r²SCAN predicts that wz-GaN with a cation-site Lu concentration of 16.7% ((0001) film at +3% biaxial strain, one quasi-random Ga40Lu8N48 cell) (remark: not checked against measurements) has a lattice constant a of 3.371 Å and a lattice constant c of 5.122 Å.
DFT-LDA gives In-substituted Al0.75Sc0.25N in the rocksalt structure (In cation-site fraction 8.33%) (stress-free, one quasi-random Al32Sc12In4N48 cell) (remark: not checked against measurements) a lattice constant a of 4.193 Å.
GGA-PBEsol gives SrTiO3 crystallized in a perovskite lattice ((111) film at +2% biaxial strain, space group Cc, pseudocubic axes a ≤ b ≤ c) (remark: not checked against measurements; functionals give different space groups) a lattice constant a of 3.928 Å, a lattice constant b of 3.932 Å, a lattice constant c of 3.933 Å, a volume per formula unit of 60.72 Å³, a mean bond angle at the anions that join octahedra of 170.0 degrees and a largest deviation of a cell angle from 90° of 1.2 degrees.
r²SCAN predicts that Ti,C-codoped wurtzite AlN with 8.33% of the cation sites occupied by Ti and 8.33% of the anion sites by C (stress-free, one quasi-random Al44Ti4C4N44 cell) (remark: not checked against measurements) has a lattice constant a of 3.141 Å and a lattice constant c of 4.983 Å.
r²SCAN predicts that P1 Ru1 Sc1 [P-62m] has a lattice constant a of 6.538 Å and a lattice constant c of 3.620 Å.
r²SCAN predicts that Li-In co-doped h-BN-like ZnO (4.17% Li, 4.17% In of cation sites), constrained to be planar (stress-free, one quasi-random Zn44Li2In2O48 cell) (remark: not checked against measurements) has a lattice constant a of 3.430 Å and a lattice constant c of 4.480 Å.
DFT-LDA gives layered hexagonal (held flat) AlN with In on 25% of the cation sites, with the dopants filling whole columns along c (stress-free, Al36In12N48 cell) (remark: not checked against measurements) a lattice constant a of 3.371 Å and a lattice constant c of 4.389 Å.
r²SCAN gives the alloy Al0.917Ge0.083 with atoms randomly distributed on an fcc lattice a lattice constant a of 4.008 Å, a mean Al-Al bond length of 2.831 Å, a mean Al-Ge bond length of 2.849 Å and a mean Ge-Ge bond length of 2.911 Å.
r²SCAN predicts that polar Pca2₁ HfO2 containing Sr on 3.12% of cation sites together with compensating O-site vacancies on 1.56% of O sites ((111) film at -1% biaxial strain, one quasi-random Hf31SrO63 cell) (remark: not checked against measurements) has a lattice constant a of 5.235 Å, a lattice constant b of 5.017 Å and a lattice constant c of 5.066 Å.
RPBE predicts that Co2 Hf1 Si2 [I4/mmm] has a lattice constant a of 3.7563 Å and a lattice constant c of 9.6753 Å.
DFT-LDA gives the layered hexagonal polymorph of AlN with its layers kept planar (clamped to the wurtzite phase's (0001) plane at +3% biaxial strain) (remark: not checked against measurements) a lattice constant a of 3.181 Å and a lattice constant c of 4.213 Å.
r²SCAN gives Rh2 Si1 [Pnma] (axes b < a < c) a lattice constant a of 5.460 Å, a lattice constant b of 3.923 Å and a lattice constant c of 7.362 Å. Experimentally, it has a = 5.41, b = 3.93, c = 7.38 Å (X-ray diffraction, on the paper's own axes).
GGA-PBEsol gives gadolinium-doped TiO2 anatase with interstitial hydrogen (1 Gd in place of Ti and 1 H_int in 8 formula units) (lowest arrangement found, stress-free, space group P1, the ideal anatase cell's axes a ≤ b) (remark: not checked against measurements) a lattice constant a of 3.758 Å, a lattice constant b of 3.781 Å, a lattice constant c of 10.183 Å, a volume per formula unit of 36.17 Å³ and a largest deviation of a cell angle from 90° of 1.1 degrees.
DFT-LDA gives a periodic (111) heterostructure of alternating SrTiO3 and CaTiO3 perovskite layers (3 and 1 cation planes in turn, stress-free, space group P1, pseudocubic axes a ≤ b ≤ c) (remark: not checked against measurements; its symmetry isn't settled) a lattice constant a of 3.815 Å, a lattice constant b of 3.833 Å, a lattice constant c of 3.858 Å, a volume per formula unit of 56.41 Å³, a mean bond angle at the anions that join octahedra of 165.1 degrees and a largest deviation of a cell angle from 90° of 0.2 degrees.
r²SCAN gives wurtzite AlN with Ga on 66.7% of the cation sites (stress-free, one quasi-random Ga32Al16N48 cell) a lattice constant a of 3.157 Å and a lattice constant c of 5.124 Å.
r²SCAN gives Mg-Ti co-doped h-BN-like GaN (8.33% Mg, 8.33% Ti of cation sites), constrained to be planar (stress-free, one quasi-random Ga40Mg4Ti4N48 cell) (remark: not checked against measurements) a lattice constant a of 3.340 Å and a lattice constant c of 4.639 Å.